| compound | symmetry | method | calculated band-gap energy [eV] | experiment |
|---|---|---|---|---|
| ordered ZnTe0.25Se0.75 | P-43m | r²SCAN+rVV10 | 1.57 | - |
| ilmenite silver antimonate | R-3 | HSE06 hybrid DFT | 1.80 | band gap = 2.5 eV (ilmenite, ceramic, 300 K, spectroscopic ellipsometry) |